First-principles data

We ran DFT-PBEsol on CsCrF3 (space group C2/m) and found that its mass density is 4.145 g cm⁻³, its mean nearest-neighbor separation is 2.143 Å, its a-axis length is 10.95 Å, its length of lattice vector b is 6.087 Å, its lattice parameter c is 5.836 Å and its conventional unit cell angle β is 94.75 °.

Experimentally, GaF3 (R-3c) has a density of 4.47 g/cm³ (rhombohedral) and a = 5.012, c = 12.99 Å (293 K, diffraction). We ran DFT-PBEsol on gallium(III) fluoride (space group No. 167) and found that its mass density is 4.451 g cm⁻³, its mean nearest-neighbor separation is 1.922 Å, its a-axis length is 4.963 Å, its lattice parameter c is 13.29 Å and its average distance from the Ga site to its 6 nearest neighbors is 1.922 Å.

We ran rev-vdW-DF2 on AlSb2PTe5 (space group No. 156) and found that its mass density is 6.017 g cm⁻³, its mean nearest-neighbor separation is 2.939 Å, its a-axis length is 4.210 Å, its lattice parameter c is 16.89 Å and its average distance from the P site to its 6 nearest neighbors is 2.896 Å.

Experimentally, Ag (phase not stated) has a density of 10.5 g/cm³ (293 K, cubic). We ran DFT (r2SCAN) on body-centered cubic metallic silver and found that its mass density is 10.27 g cm⁻³, its mean nearest-neighbor separation is 2.830 Å, its a-axis length is 3.267 Å and its average distance from the Ag site to its 8 nearest neighbors is 2.830 Å.

We ran DFT-PBEsol on ordered Sn0.5Ge0.5S (space group No. 6) and found that its mass density is 4.995 g cm⁻³, its mean nearest-neighbor separation is 2.494 Å, its a-axis length is 4.099 Å, its length of lattice vector b is 3.842 Å, its lattice parameter c is 5.678 Å and its conventional unit cell angle β is 108.2 °.

In experiments on AgAlO2 (R-3m), a = 2.89, c = 18.27 Å (3-layer polytype, powder). When delafossite AgAlO2 (space group R-3m) is calculated with DFT (LDA), the mass density is 6.507 g cm⁻³, the mean nearest-neighbor separation is 1.944 Å, the a-axis length is 2.855 Å, the lattice parameter c is 18.10 Å and the average distance from the Ag site to its 2 nearest neighbors is 2.065 Å.

We ran rev-vdW-DF2 on NiFeSe2 (space group No. 115) (remark: not the ground state) and found that its mass density is 6.303 g cm⁻³, its mean nearest-neighbor separation is 2.342 Å, its a-axis length is 3.638 Å, its lattice parameter c is 5.424 Å and its average distance from the Ni site to its 8 nearest neighbors is 2.457 Å.

When TiWAl10 (space group No. 149) is calculated with DFT-PBE, the mass density is 4.380 g cm⁻³, the mean nearest-neighbor separation is 2.776 Å, the a-axis length is 4.935 Å, the lattice parameter c is 9.013 Å and the average distance from the Ti site to its 12 nearest neighbors is 2.829 Å.

We ran DFT (r2SCAN) on Y3Ag2HgMg3 (space group No. 38) and found that its mass density is 5.901 g cm⁻³, its mean nearest-neighbor separation is 2.919 Å, its a-axis length is 4.740 Å, its length of lattice vector b is 12.20 Å, its lattice parameter c is 7.359 Å and its average distance from the Hg site to its 8 nearest neighbors is 3.065 Å.

We ran DFT-PBE on Li6ZnCl8 (space group No. 225) and found that its mass density is 2.360 g cm⁻³, its mean nearest-neighbor separation is 2.534 Å, its a-axis length is 10.32 Å and its average distance from the Zn site to its 6 nearest neighbors is 2.482 Å.

When Mg2YVO6 (space group No. 9) is calculated with DFT-PBE, the mass density is 3.715 g cm⁻³, the mean nearest-neighbor separation is 1.913 Å, the a-axis length is 11.20 Å, the length of lattice vector b is 8.244 Å, the lattice parameter c is 5.914 Å and the conventional unit cell angle β is 111.3 °.

We ran DFT-PBEsol on Y2O2Se (space group I4/mmm) and found that its mass density is 5.589 g cm⁻³, its mean nearest-neighbor separation is 2.414 Å, its a-axis length is 3.789 Å, its lattice parameter c is 11.95 Å and its average distance from the Y site to its 4 nearest neighbors is 2.201 Å.

We ran PBE+D3(BJ) on Ca2PbSnF8 (space group No. 99) and found that its mass density is 5.011 g cm⁻³, its mean nearest-neighbor separation is 2.262 Å, its a-axis length is 4.334 Å, its lattice parameter c is 9.846 Å and its average distance from the Ca site to its first coordination shell is 2.660 Å.

We ran DFT-PBEsol on Sn3TeSe5 (space group No. 157) and found that its mass density is 6.045 g cm⁻³, its mean nearest-neighbor separation is 2.731 Å, its a-axis length is 6.705 Å, its lattice parameter c is 6.199 Å and its average distance from the Sn site to its 6 nearest neighbors is 2.759 Å.

We ran DFT-PBE on Fe2PtPd (space group No. 123) and found that its mass density is 12.33 g cm⁻³, its mean nearest-neighbor separation is 2.689 Å, its a-axis length is 2.720 Å, its lattice parameter c is 7.525 Å and its average distance from the Pt site to its 12 nearest neighbors is 2.699 Å.

We ran DFT (r2SCAN) on Sc2O2Te (space group No. 139) and found that its mass density is 5.076 g cm⁻³, its mean nearest-neighbor separation is 2.339 Å, its a-axis length is 3.720 Å, its lattice parameter c is 11.79 Å and its average distance from the Sc site to its 4 nearest neighbors is 2.102 Å.